Simulation summary

N12-SX predicts that half-Heusler TiPtGe (F-43m) (+1.5% biaxial strain in the (110) plane) has a calculated smallest direct gap of 2.473 eV.
PBEsol gives rhombohedral magnesium sulfide (MgS) (R3m, #160) a calculated smallest direct gap of 3.320 eV.
HSE06 gives SnSi7 (P-4m2) a calculated smallest direct gap of 0.909 eV.
r²SCAN predicts that rhombohedral Be3ZnS3Te (R3m, #160) has a calculated smallest direct gap of 2.017 eV.
HSE06 predicts that orthorhombic GaAlB2N4 (Amm2, #38) has a calculated smallest direct gap of 4.498 eV and a hole conductivity effective mass (directional harmonic mean) of 0.609 mₑ.
optB88-vdW predicts that tetragonal CsSrAs (P4/nmm, #129) has a calculated smallest direct gap of 1.109 eV.
HISS predicts that tetragonal Ag2CuAsTe4 (I-4, #82) (+1% isotropic strain within the (110) plane) (remark: doubtful) has a calculated smallest direct gap of 0.571 eV.
HSE06 predicts that rhombohedral Sn5SSe3Te (R3m, #160) (+1.5% uniaxial deformation along [0001]) has a calculated smallest direct gap of 0.376 eV, an energy relative to the unstrained structure of 0.527 meV per atom and an applied uniaxial stress (σ > 0 for tension) of 0.366 GPa.
PBEsol gives MgCdSi2As4 (I-4) (+1.2% uniaxial strain along [110]) a calculated smallest direct gap of 1.048 eV.
r²SCAN gives rhombohedral KRhSe2 (R3m, #160) (+3% isotropic strain within the (0001) plane) a calculated smallest direct gap of 1.134 eV.
HSE06 predicts that monoclinic mercury(II) molybdate (HgMoO4) (C2/c, #15) (-2.4% isotropic strain within the (100) plane) has a calculated smallest direct gap of 3.735 eV.
HSE06 predicts that orthorhombic InGaPAs (Pmm2, #25) has a calculated smallest direct gap of 1.107 eV.
HSE06 predicts that cubic Al4As3Bi (P-43m, #215) has a calculated smallest direct gap of 0.988 eV.
HSE12s predicts that monoclinic LiSnBr3 (P21/m, #11) (+1.12% [100]/[010] shear strain) has a calculated smallest direct gap of 3.505 eV.
HSE06 predicts that HgZn3SeTe3 (R3m) (at 3 GPa) has a calculated smallest direct gap of 0.794 eV.
DD-r2SCANH predicts that orthorhombic Bi2Se2Te (Immm, #71) has a calculated smallest direct gap of 0.832 eV. Experiment gives Bi2Se2Te (alloy, R-3m) a band gap of 0.25 eV (ARPES at 10-80 K).
DD-RSH-CAM predicts that Be3ZnSe4 (P-43m) (at 5 GPa) has a calculated smallest direct gap of 3.890 eV.
TM predicts that rhombohedral Ga4AlPAs4 (R3m, #160) has a calculated smallest direct gap of 0.968 eV.
r²SCAN gives rhombohedral rubidium hydride (RbH) (R3m, #160) a calculated smallest direct gap of 3.428 eV. Experimentally, RbH (Fm-3m) has an optical gap of 4.91 eV (at an unstated temperature, by optical transmission).
HSE06 predicts that ilmenite cadmium metastannate (-1.2% isotropic strain within the (10-10) plane) has a calculated smallest direct gap of 2.899 eV. When unstrained CdSnO3 (ilmenite, R-3) is measured, the band gap is 3.07 eV.
PBEsol gives orthorhombic Ta2Nb2AsN3 (Pmm2, #25) (under biaxial strain of +1.6% in the (001) plane, other dimensions fixed) (remark: doubtful: the gap is so narrow that the bands may be crossed or inverted) a calculated smallest direct gap of 0.318 eV.
r²SCAN predicts that wurtzite AlP (P63mc) (-0.8% biaxial strain in the (0001) plane) has a calculated smallest direct gap of 3.067 eV. In the lab, unstrained AlP (zincblende, F-43m) shows a smallest direct gap of 3.62 eV (300 K, excitonic gap, photoluminescence).
HSE06 predicts that Ga3AlPAs3 (R3m) (+2.4% biaxial strain in the (11-20) plane, other dimensions held) has a calculated smallest direct gap of 1.348 eV, an energy relative to the unstrained structure of 14.41 meV per atom and a ⟨σ∥⟩ (tension positive) of 4.097 GPa.
HSE06 predicts that rhombohedral In4GaAsP4 (R3m, #160) has a calculated smallest direct gap of 0.864 eV and a hole conductivity effective mass (directional harmonic mean) of 0.182 mₑ.
PBEsol+U predicts that rhombohedral BaB2HfO6 (R-3, #148) has a calculated smallest direct gap of 4.621 eV.
M06-SX predicts that monoclinic tungsten trioxide (WO3) (P21/c, #14) has a calculated smallest direct gap of 3.731 eV. Experimentally, WO3 (monoclinic, P21/c) has a band gap of 2.8 eV.
TM gives tetragonal LiIn2SbTe2 (I-4m2, #119) a calculated smallest direct gap of 0.694 eV.
LDA gives monoclinic BiAlO3 (Cm, #8) a calculated smallest direct gap of 2.694 eV.
LMBJ gives rhombohedral magnesium metasilicate (MgSiO3) (R32, #155) (at a pressure of 4 GPa) a calculated smallest direct gap of 7.499 eV. Experiment gives MgSiO3 (enstatite, Pbca) at ambient pressure a band gap of 8.8 eV (300 K, normal-incidence specular reflectance).
r2SCAN+D3(BJ) gives hexagonal titanium disulfide (TiS2) (P63mc, #186) a calculated smallest direct gap of 0.594 eV.
WC predicts that hexagonal YAgO2 (P63/mmc, #194) (at a pressure of 4 GPa) has a calculated smallest direct gap of 2.835 eV.
HSE06 gives tetragonal InGa2P3 (I-4m2, #119) (at a pressure of 4 GPa) a calculated smallest direct gap of 2.249 eV.